When MgCd3O4 [Pmn21] is calculated with r²SCAN, the calculated bandgap is 1.0 eV. We ran r²SCAN on TaSi4N7(110) surface [F-43m] (remark: may be polar) and found that its γ_surf is 2.8 J/m^2. We ran r²SCAN on Rh3In6Te(111) surface [Fmm2] and found that its γ_surf is 1.0 J/m^2. When Co3Au2Al4 [I4/mmm] is calculated with r²SCAN, the modulus of rigidity is 64 GPa and the Young's modulus E is 169 GPa. We ran r²SCAN on Ni2Te [C2/m] and found that its mean atomic volume is 18 Å³ per atom. When LiRuAl2 [Fm-3m] is calculated with PBEsol, the formation energy per atom is -0.5 eV/atom. When MgNiPt2 [I4/mmm] is calculated with r²SCAN, the maximum atomic magnetic moment μ_max is 1.06 μB, the volume magnetization μ0M is 0.28 T, the unsigned degree of spin polarisation at EF is 57 % and the energy of the lowest non-ferromagnetic order relative to the ferromagnetic state is 7 meV per magnetic atom. When an aluminum-for-silicon substitution (Al_{Si}) in RaGeSi5N8 [Pmn2_1] is calculated with r2SCAN, against HSE06's band edges, the acceptor ionisation energy (EA − EV) is 1.00 eV and the trap depth of the deepest defect level, relative to the nearest band edge is 1.00 eV. When La2ZnO2Te2 [P4_2/nmc] is calculated with r²SCAN, the theoretical density is 6.31 g/cm³, the signed distance to the hull of all other phases (positive above) is 26 meV/atom and the cohesive energy per atom is 5.29 eV/atom. When CuGeO3 (Pmma) is measured, the volume is 11.98 Å³/atom (diffraction). When orthorhombic CuGeO3 (compare: mixture) is calculated with LDA, the volume in the local-density approximation is 11.37 Å³ per atom, the E_f (LDA) is -1.409 eV/atom and the highest LDA on-site magnetic moment is 0.51 μB. We ran r2SCAN+rVV10 on BaCO3·H2O [Ama2] and found that its theoretical density is 3.65 g/cm³, its signed distance to the hull of all other phases (positive above) is 59 meV/atom and its cohesive energy per atom is 5.15 eV/atom. When double perovskite La2MgIrO6 is calculated with r²SCAN, the bulk modulus B is 159 GPa.